Calculated properties

Formula, Space group, Case, Method, Remark, Result, experimental value
monoclinic Al2BaO6Zr, "P2_1/c, no. 14", P = 5 GPa, vdW-DF-C09, -, computed band gap 3.96 eV, -
3R graphite (carbon), -, +1.2% [1-100] uniaxial strain, rev-vdW-DF2, -, volume 8.8 Å³ per atom, unstrained C (R-3m): volume = 8.74 Å³/atom (diffraction)
tin selenide, -, "2D sheet, ε_biax = +3% in plane", LDA, -, ionization energy 4.85 eV, -
triclinic C8H9NSe, "P-1, no. 2", "(001)-plane biaxial strain: +1.5%, cell clamped out of plane", rVV10, -, mean distance to the nearest neighbour 1.160 Å; shortest distance from N to its first shell of neighbours 1.040 Å; longest distance from N to its first shell of neighbours 1.040 Å, -
cubic Laves phase uranium dialuminide, -, +0.8% [001] uniaxial strain, PBEsol, -, "density of states within about 0.2 eV of the Fermi level 1.770 states/eV per atom; spin polarisation near the Fermi level 35.58 %; largest spin moment on one atom 1.959 μB; energy relative to the unstrained cell 0.753 meV/atom; uniaxial stress, positive in tension 1.553 GPa", -
tetragonal ordered SrZr0.5Ti0.5N2, "P4mm, no. 99", -, PBEsol, -, hole mass (harmonic mean over directions) 0.474 m_e, -
ZrVW, Imma, "+2.4% uniaxial strain along [001], other dimensions held", r2SCAN, -, mean distance to the nearest neighbour 2.804 Å; shortest distance from V to its first shell of neighbours 2.663 Å; longest distance from V to its first shell of neighbours 2.676 Å, -
orthorhombic Fe3Mn2Sn3, "Pmmm, no. 47", -, PBEsol, -, formation energy 0.18 eV per atom, -
L12 titanium trialuminide, "Pm-3m, no. 221", -3% [110] uniaxial strain, LDA, -, "density of states within about 0.2 eV of the Fermi level 0.572 states/eV per atom; mean Fermi velocity 5.183 10⁵ m/s; energy relative to the unstrained cell 9.998 meV/atom; uniaxial stress, positive in tension -7.129 GPa", -
trigonal H6LiMnNa2, "P-3m1, no. 164", -, PET-OMat-S (machine-learned potential), -, lowest optical phonon at the zone centre (negative if imaginary) -91.43 cm⁻¹, -
monoclinic CoSbTi2, "P2_1/m, no. 11", -, PBEsol+DMFT, -, largest lasting moment of a d shell in the paramagnet 0.136 μB; largest instantaneous moment of a d shell 1.645 μB; mass enhancement of the quasiparticles 1.240, -
trigonal As3Ca3Mg6PSb2, "P31m, no. 157", -, PET-MAD-S 1.6 (machine-learned potential), -, formation energy -1.04 eV per atom, -
W2Ru5Al, Amm2, on the lattice of W2Ru5Co, r2SCAN, -, density of states within about 0.2 eV of the Fermi level 0.777 states/eV per atom; shear modulus (Hill average) 107.3 GPa; Young's modulus (Hill average) 292.0 GPa; Poisson's ratio (Hill average) 0.361; longitudinal speed of sound in a polycrystal 5.998 km/s; transverse speed of sound in a polycrystal 2.798 km/s, -
rhombohedral Co3Sc4, "R-3m, no. 166", fixed Sc4Ir3 cell, LDA, -, density of states within about 0.2 eV of the Fermi level 0.710 states/eV per atom, -
GaN4, C2/m, -, MS1, doubtful: it includes the strain energy of another functional's geometry, formation energy 0.71 eV per atom, -
orthorhombic AgCuHfSn4Zr, "Pmm2, no. 25", -, PBEsol, -, formation energy -0.31 eV per atom, -
triclinic C3H6N8, "P-1, no. 2", P = 1 GPa, rVV10, -, volume 8.2 Å³ per atom, "C3H6N8 (P-1) at ambient pressure: volume = 8.57 Å³/atom (150 K, diffraction)"
monoclinic AsCaCuLaP, "Cm, no. 8", -, HSE06, -, computed band gap 0.61 eV, -
cubic ordered Ta0.75Nb0.25FeCoGa, "P-43m, no. 215", ε_biax = -1.5% in the (111) plane, PBEsol, -, "density of states within about 0.4 eV of the Fermi level 0.613 states/eV per atom; spin polarisation near the Fermi level 49.17 %; largest spin moment on one atom 0.566 μB; mean in-plane stress, positive in tension -6.813 GPa", -
tetragonal Al3CuIn2Se8, "P-4, no. 81", -, HSE12, -, computed smallest direct gap 2.171 eV; median energy of the optical transitions 6.853 eV, -
K4Ta3NbO12, Im-3m, -, r2SCAN+rVV10, doubtful: it includes the strain energy of another functional's geometry, formation energy -2.98 eV per atom, -
NbSi7C8, P3m1, -, revTPSS, -, computed band gap 0.00 eV, -
orthorhombic CuNb4, "Fmmm, no. 69", -, r2SCAN, -, volume 16.8 Å³ per atom, -
trigonal HfO4Sn, "P-3m1, no. 164", -, r2SCAN+D3(BJ), -, hole mass (harmonic mean over directions) 3.272 m_e, -
Au3PS4, P-43m, -, GAM, -, volume 22.9 Å³ per atom, -
orthorhombic AgCa4N2Sn, "Amm2, no. 38", +1.2% [001] uniaxial strain, r2SCAN, -, lattice constant a 4.947 Å; lattice constant b 3.539 Å; lattice constant c 19.65 Å; density 4.005 g/cm³; mean distance to the nearest neighbour 2.489 Å; shortest distance from Ca to its first shell of neighbours 2.383 Å, -
orthorhombic AgFe2SbTe4, "Aem2, no. 39", "(001)-plane biaxial strain: +2.4%, cell clamped out of plane", HSE06, -, magnetic moment 0.00 μB per atom, -
rock salt zinc sulfide, -, -, BEEF-vdW, -, volume 17.0 Å³ per atom, ZnS (P63mc): volume = 19.81 Å³/atom (diffraction)
MgHg2Be2Te5, R3m, at 4 GPa, r2SCAN, -, lattice constant a 4.240 Å; lattice constant c 106.7 Å; density 6.489 g/cm³; mean distance to the nearest neighbour 2.546 Å; shortest distance from Mg to its first shell of neighbours 2.670 Å; longest distance from Mg to its first shell of neighbours 2.719 Å, -
Hf3B2N, P-3m1, +2.4% uniaxial strain along [0001], PBEsol, -, volume 13.0 Å³ per atom, -
Ge2Si11C, Imm2, -, PET-OMat-S (machine-learned potential), -, shear modulus (Hill average) 60.45 GPa; Young's modulus (Hill average) 148.1 GPa; Poisson's ratio (Hill average) 0.225; Vickers hardness (empirical estimate) 9.127 GPa; longitudinal speed of sound in a polycrystal 7.671 km/s; transverse speed of sound in a polycrystal 4.571 km/s, -
trigonal AsGa6N2P3, "P3m1, no. 156", -, MN15, -, computed band gap 1.29 eV, -